Within PBE+D3(BJ), In2TeSe [Cm] is found to have a volume of 32.3 Å³/atom.
When GaAs (F-43m) is measured, the volume is 22.59 Å³/atom (diffraction). rock-salt GaAs [Fm-3m] was studied in r2SCAN+D3(BJ), where its volume equals 18.6 Å³/atom.
MgSc2N2F2 [F-43m] was studied in SevenNet-0 (machine-learned potential), where its volume equals 13.7 Å³/atom.
Within PET-OMat-S (machine-learned potential), YBe2N2Br [P-6m2] is found to have a volume of 12.5 Å³/atom.
Within PBEsol, TaCu3Se3S [R3m] is found to have a volume of 21.3 Å³/atom.
Within PBE+D3(BJ), LaYGeI2 [R3m] is found to have a volume of 34.0 Å³/atom.
Within PET-OMAD-S+D3(BJ) (machine-learned potential), Ru2GeSi [P21] is found to have a volume of 13.0 Å³/atom.
Within PBE, GdInN2 [R-3m] is found to have a volume of 14.2 Å³/atom.
aluminum indium nitride (AlInN2) [P4/mmm] was studied in PBEsol, where its volume equals 10.7 Å³/atom.
Within r2SCAN, tungsten titanium oxide (WTiO4) [Cmmm] is found to have a volume of 10.8 Å³/atom.
CdZn2O3 [R3] was studied in PBEsol, where its volume equals 13.1 Å³/atom.
Within PET-OMAD-S (machine-learned potential), BaReH9 [P63/mmc] is found to have a volume of 9.9 Å³/atom.